* barium gold nickel arsenide BaAuNiAs2 (I-4m2, #119): r²SCAN E_form -0.56 eV atom⁻¹
* Mg2VN3 (C2/c): PET-MAD-S 1.6+D3(BJ) (machine-learned potential) (remark: without LO-TO splitting) ω_max(Γ) 772 cm^-1
* strontium calcium cadmium sulfide SrCaCdS3 (C2/c, #15): GGA-PBEsol atomic volume 22.9 Å³/atom
* Y-Sc-Cd-Ag compound YScCdAg (F-43m, #216): PET-OMat-S (machine-learned potential) Voigt–Reuss–Hill shear modulus 25.81 GPa, Young's modulus (Voigt–Reuss–Hill average) 68.35 GPa, C11 87.13 GPa, C12 53.60 GPa, C44 34.47 GPa, ν_H 0.324
* Na2HPS4 (Cm, #8): optPBE-vdW hole eff. mass (directional harmonic avg.) 1.487 mₑ, highest zone-center phonon frequency of the computed cell 2416 cm^-1
* cesium sodium aluminum hydride Cs2NaAlH6 (Fm-3m, #225): GGA-PBEsol E_form -0.29 eV atom⁻¹
* SrLi2GeS2Se2 (C2, #5): GGA-PBEsol E_form -1.21 eV atom⁻¹
* wurtzite ZnO, [0001]–[11-20] shear strain: +4.5%: DD-PBE0 computed smallest valence-to-conduction band gap at the same k-point 2.374 eV; vs measured: unstrained ZnO (P63mc): band gap 3.2 eV (300 K)
* strontium lead fluoride SrPbF6 (R-3, #148): GGA-PBEsol K_0 5 GPa
* Al3PAsSb (P3m1): r²SCAN K_0 71 GPa
* wurtzite InSb, uniaxially strained by +0.75% along [0001]: DFT-LDA atomic volume 33.9 Å³/atom; vs measured: unstrained InSb (F-43m): volume 33.98 Å³/atom (diffraction)
* Cd5MgS4Te2 (P3m1, #156): r²SCAN wavenumber of the lowest-lying optical phonon at the Brillouin zone centre (negative if imaginary) 20.26 cm^-1
* lithium palladium hydride LiPd2H (Fd-3m, #227): optB88-vdW (remark: without LO-TO splitting) ω_max(Γ) 1378 cm^-1
* Ti-Ir-Sn compound TiIr2Sn (I4/mmm, #139): r2SCAN+SOC density of states N(E) averaged over approximately E_F ± 0.4 eV 0.335 states/eV per atom
* barium strontium tantalum oxide Ba3SrTa2O9 (P-3m1, #164): DD-PBE0 computed VBM–CBM gap 5.62 eV
* 3R-MoS2 (R3m), at 1 GPa: r2SCAN+D3(BJ) atomic volume 17.4 Å³/atom; vs measured: MoS2 (R3m) at ambient pressure: volume 17.68 Å³/atom (diffraction)
* barium strontium palladium arsenide BaSrPd2As2 (P-3m1, #164): GGA-PBEsol density of states N(E) averaged over approximately E_F ± 0.2 eV 0.721 states/eV per atom, Voigt–Reuss–Hill shear modulus 28.66 GPa, Young's modulus (Voigt–Reuss–Hill average) 75.63 GPa, C11 134.4 GPa, C12 82.85 GPa, C13 35.88 GPa
* LaOH (R-3m, #166): r2SCAN+D3(BJ) static ε_r 15.2
* CMo2 (P-3m1, #164): vdW-DF-cx computed VBM–CBM gap 0.00 eV; vs measured: CMo2 (hexagonal, L'3 type, P63/mmc): band gap 0 eV (a metal, no gap)
* Sr-Eu-Al compound Sr2EuAl (P4mm, #99): r²SCAN E_form -0.11 eV atom⁻¹
* Rh2PtNiAl4 (R-3m): GGA-PBEsol atomic volume 13.1 Å³/atom
* calcium oxide CaO (P63/mmc, #194), under biaxial strain of +1.5% in the (0001) plane, other dimensions fixed: r²SCAN wavenumber of the lowest-lying optical phonon at the Brillouin zone centre (negative if imaginary) 173.8 cm^-1, relative permittivity ε_r (electronic contribution, averaged over directions) 3.581, zero-frequency electronic refractive index (directional average) 1.892, optical anisotropy Δn (n_e − n_o) 0.020; vs measured: unstrained CaO (Fm-3m): electronic permittivity 3.28 (square of refractive index), refractive index 1.838 (free lime in clinker)
* rubidium lithium zinc selenide RbLiZnSe2 (I-4m2, #119): r²SCAN E_form -1.27 eV atom⁻¹
* Ti-Mo compound TiMo3 (Immm, #71): PET-OMat-S (machine-learned potential) atomic volume 15.7 Å³/atom